{"compound": "MnFe3", "space_group": "P4/mmm", "system": "(110) surface, 5.9 Å film", "method": "DFT (PBEsol)", "remark": "doubtful", "magnetic moment per atom [Bohr magnetons per atom]": 1.40}
{"compound": "yttrium gallium sulfide Y3GaS6", "space_group": "Cmc2_1, orthorhombic", "method": "AM05", "calculated energy gap [eV]": 1.99, "experiment": "band gap 2.88 eV (powder, optical absorption edge)"}
{"compound": "Ta4Mo5 intermetallic", "space_group": "I4/mmm, tetragonal", "method": "EAM (force field)", "lowest Γ-point phonon frequency excluding acoustic modes (imaginary reported as negative) [cm-1]": 84.04}
{"compound": "ScAl2", "space_group": "P63/mmc", "system": "(10-10) surface, 13.8 Å film", "method": "HISS", "remark": "doubtful: it includes the strain energy of another functional's geometry", "E_surf [J/m^2]": 1.44}
{"compound": "magnesium yttrium rhodium phosphide MgY2Rh4P3", "space_group": "C222, orthorhombic", "system": "As on the P site (8-fold site), 1 in 9", "method": "r²SCAN+SOC", "density of states N(E) averaged over approximately EF ± 0.4 eV [states/eV per atom]": 0.410}
{"compound": "indium titanium selenide In2TiSe3", "space_group": "P2_1/m, monoclinic", "method": "rev-vdW-DF2", "average distance from Ti to its 6 nearest neighbors [angstrom]": 2.604}
{"compound": "TiSiSb", "space_group": "P4/nmm, tetragonal", "method": "HSE06 hybrid DFT", "density of states N(E) averaged over approximately EF ± 0.2 eV [states/eV per atom]": 0.369}
{"compound": "CdAl2S3Se", "space_group": "P1, triclinic", "system": "neutral S antisite on the Se site, 35-atom cell, from the pure elements", "method": "N12", "remark": "doubtful: it includes the strain energy of another functional's geometry", "defect formation energy [eV]": -0.28}
{"compound": "Al7GaN4P4", "space_group": "P1, triclinic", "method": "HSE06 hybrid DFT", "mean nearest-neighbour (NN) separation for aluminum [angstrom]": 1.935}
{"compound": "MnCo2Al", "system": "(110) film, about 10 Å thick, with Zn for the outermost Al", "method": "DFT (PBEsol)", "magnetic moment per atom [Bohr magnetons per atom]": 1.04}
{"compound": "rubidium potassium cobalt hydride Rb2KCoH6", "space_group": "Fm-3m, cubic", "system": "(110) slab, 5.9 Å film", "method": "HSE06 hybrid DFT", "film thickness (nucleus to nucleus) [angstrom]": 4.510, "shortest interatomic distance d_min [angstrom]": 1.527}
{"compound": "Ru2Ni2Cu intermetallic", "space_group": "I4/mmm, tetragonal", "system": "(110) slab, 7.4 Å film", "method": "BEEF-vdW", "remark": "doubtful: it includes the strain energy of another functional's geometry", "E_surf [J/m^2]": 2.42}